Simulation summary

| crystal | space group | system | method | remark | result | observed |
|---|---|---|---|---|---|---|
| In2GaAlO6 | R3 | - | PBEsol | - | calculated direct gap Eg,dir 1.943 eV | - |
| ordered GeS0.25Se0.75 | Cm | - | rev-vdW-DF2 | - | calculated bandgap energy 0.72 eV | GeS0.25Se0.75 (alloy, Pnma): band gap = 1.27 eV (nanostructure, diffuse reflectance) |
| HfTi2SiO8 | P2/m | - | SevenNet-l3i5 (machine-learned potential) | - | bulk modulus 224 GPa | - |
| Nb3MoCN3 | Pmm2 | - | optB88-vdW | doubtful: it includes the strain energy of another functional's geometry | formation energy per atom -0.87 eV/atom | - |
| AlInP2 | P4/mmm | - | rVV10 | - | mean density of states in a window of roughly ±0.2 eV centred on EF 0.542 states/eV per atom | - |
| InScAl2N4 | P3m1 | under 9 GPa pressure | LDA | - | average ε∞ 5.785 | - |
| GaNbS2Se2 | P2/m | - | PBEsol | - | mean density of states in a window of roughly ±0.2 eV centred on EF 0.292 states/eV per atom | - |
| AlNiCu | I4mm | - | PBE | - | mean density of states in a window of roughly ±0.2 eV centred on EF 0.436 states/eV per atom; average Fermi velocity 6.722 10⁵ m/s | - |
| strontium zirconium selenide | P63/mmc | under 1 GPa pressure | r2SCAN | doubtful | mean density of states in a window of roughly ±0.2 eV centred on EF 0.115 states/eV per atom | - |
| VSnTe4 | P2/m | - | PBE+D3(BJ) | - | mass per unit volume 6.832 g/cm^3; average nearest-neighbor distance 2.734 Å; a-axis length 6.023 Å; lattice constant b 3.744 Å; lattice constant c 7.360 Å; interaxial angle β in the conventional cell 95.05 degrees | - |
| HfTi2NbN4 | Pmm2 | at 6 GPa | PBE | - | volume 10.3 A^3/atom | - |
| orthorhombic magnesium silicon nitride | - | - | LDA | - | maximum distance from N to its first-shell neighbors 1.753 Å | - |
| ErTaO2S2 | R-3m | - | SevenNet-0 (machine-learned potential) | - | volume 15.9 A^3/atom | - |
| Na2Mn3VO8 | R-3m | under 8 GPa pressure | TPSS | - | calculated bandgap energy 0.00 eV | - |
| MgZn2SSe2 | P3m1 | using the CdZn2SSe2 cell parameters | PBE0 | - | calculated direct gap Eg,dir 3.286 eV | - |
| trigonal Se | P3221 | -2% uniaxial strain along [0001] | PBE+D3(BJ) | - | a-axis length 4.089 Å; lattice constant c 5.031 Å; mass per unit volume 5.399 g/cm^3; average nearest-neighbor distance 2.436 Å; shortest Se–X distance (X in the first shell) 2.436 Å; maximum distance from Se to its first-shell neighbors 2.436 Å | unstrained Se (grey, P3121): density = 4.8 g/cm³ (298 K); unstrained Se (hexagonal, P3121): a = 4.366, c = 4.959 Å (298 K) |
| gallium(III) phosphide | P63/mmc | under 1.5 GPa pressure | r2SCAN+rVV10 | - | modulus of rigidity (Hill average) 24.20 GPa; isotropic Young's modulus in the Voigt–Reuss–Hill (VRH) scheme 63.24 GPa; single-crystal elastic constant C11 229.8 GPa; single-crystal elastic constant C12 107.8 GPa; single-crystal elastic constant C13 5.09 GPa | GaP (zincblende, F-43m) at ambient pressure: shear modulus = 58 GPa (isotropic polycrystal average), Young's modulus = 142.9 GPa (isotropic polycrystal average) |
| technetium(IV) oxide | Fm-3m | - | r2SCAN | - | calculated bandgap energy 0.00 eV | - |
| Ta4OsFe2Ir | R-3m | ε_[0001] = -1.2%, uniaxial | PET-OMat-S (machine-learned potential) | - | strain energy 1.634 meV/atom; σ_uniaxial (tensile > 0) -2.786 GPa | - |
| Hf2ZrSe6 | - | atomically thin sheet, strained +1.5% along both in-plane axes | PBEsol | - | electron affinity 5.06 eV | - |
| Li2MnNiO4 | Imma | - | r2SCAN | - | highest spin magnetic moment among all atomic sites 2.900 Bohr magnetons | - |
| Ag3Ni3Sn2 | P-4m2 | - | MACE-MPA-0 (machine-learned potential) | without LO-TO splitting | highest-frequency Γ mode without LO–TO splitting 179 cm-1 | - |
| CrMnNi2As2 | P-62m | - | PBEsol | - | magnetic moment per atom 0.96 μ_B/atom | - |
| Pb3HfSn2O9 | Cmmm | - | PBEsol | doubtful | conduction-band effective mass 0.30 mₑ | - |